Within DFT-PBE, Ta2VC3 (C2/c) (+1.12% shear strain between [100] and [010]) is found to have a D(E) averaged from about 0.4 eV below to about 0.4 eV above E<sub>F</sub> of 0.437 states/eV per atom. Within HSEsol, a sheet of BiSbSe3 (+3% biaxial strain in its plane) is found to have an ionisation energy of 6.18 eV. Al<sub>2</sub>GaN<sub>3</sub> (P-3m1, no. 164) was studied in HSE06@PBE, where its computed band gap E<sub>g</sub> equals 3.30 eV. When Al2GaN3 (alloy, P63mc) is measured, the band gap is 4.87 eV (film, optical transmittance and reflectance). Within DFT-PBE, alpha-quartz O<sub>2</sub>Si is found to have a wavenumber of the lowest-lying optical phonon at the Brillouin zone centre (negative if imaginary) of 112.5 cm^-1 and an orientationally averaged electronic relative permittivity ε<sub>r</sub>,∞ of 2.418. When it is measured, the electronic permittivity is 2.4 (α-quartz).